Calculated properties

PBEsol run on In4Sn4Bi3Sb (P-43m, #215) finished: volume = 32 Å3/atom
HSE06 run on half-Heusler TiPtGe finished: volume = 17 Å3/atom
r2SCAN run on Nb2TaMo3W3 (Cm) finished: volume = 16 Å3/atom
r2SCAN run on CaFe2SiP (I4mm, #107) finished: volume = 15 Å3/atom
vdW-DF2 run on ordered In0.5Ga0.5Se (Pmm2, #25) finished: volume = 31 Å3/atom
PBEsol run on Sn2SiTe3S (Cm, #8) finished: volume = 33 Å3/atom
PBEsol run on NiGaSn2O6 (R3, #146) finished: volume = 11 Å3/atom
PET-OMat-S (machine-learned potential) run on Ag8CuSn2 (C2/m, #12) finished: volume = 18 Å3/atom
HSE06 run on ordered Sr1.5Ca0.5IrAuIn4 (Cm, #8) finished: volume = 25 Å3/atom
r2SCAN run on RbAuO (I4/mmm, #139) finished: volume = 24 Å3/atom
PBEsol run on ordered Ni3Zn0.5Cd0.5O7 (R3, #146) finished: volume = 11 Å3/atom
PET-OMAD-S (machine-learned potential) run on irarsite (IrAsS) (P213) finished: volume = 16 Å3/atom
r2SCAN run on CsMgZn3P3 (Pmm2, #25) finished: volume = 22 Å3/atom
r²SCAN+rVV10 run on LaSc3Co4Ge2Si2 (I4mm) finished: volume = 17 Å3/atom
PBEsol run on TiRhP (F-43m, #216) finished: volume = 15 Å3/atom
WC run on SrSiV2O8 (P-3, #147) finished: volume = 13 Å3/atom
r²SCAN+D3(BJ) run on HfS2 (hafnium disulfide) (R-3m, #166) finished: volume = 23 Å3/atom
HSE06 run on Mg4BC (P3m1) finished: volume = 15 Å3/atom
HSE06 run on Ca2OPo (P4/nmm) finished: volume = 24 Å3/atom
r2SCAN run on Pd2Co3NiSn8 (P1, #1) finished: volume = 19 Å3/atom
r2SCAN run on Mg6InGa5 (C2/m) finished: volume = 19 Å3/atom
PET-OMAD-S (machine-learned potential) run on LaZn2GeN (Cmcm, #63) finished: volume = 17 Å3/atom
r2SCAN run on V5Se4 (I4/m) finished: volume = 16 Å3/atom
r2SCAN run on Sc2Ti2Ir3 (C2/m, #12) finished: volume = 18 Å3/atom
r2SCAN run on La2CoCuO6 (R-3) (remark: doubtful) finished: volume = 12 Å3/atom
PBEsol run on CuAlF6 (R-3, #148) finished: volume = 11 Å3/atom
WC run on zinc blende magnesium sulfide finished: volume = 23 Å3/atom; vs observed: MgS (Fm-3m): volume 17.61 Å³/atom (diffraction)
r2SCAN run on ordered PbSnS1.5Se0.5 (R-3m, #166) finished: volume = 26 Å3/atom
r2SCAN run on CaCu2AsP (P3m1, #156) finished: volume = 18 Å3/atom
HSE06 run on ordered Mg0.25Zn0.75O (C2/m, #12) finished: volume = 13 Å3/atom
MACE-MPA-0 (machine-learned potential) run on YAgSTe (C2/m, #12) finished: volume = 26 Å3/atom
PET-MAD-S 1.6 (machine-learned potential) run on Sr6N2BiSb (Fm-3m, #225) finished: volume = 28 Å3/atom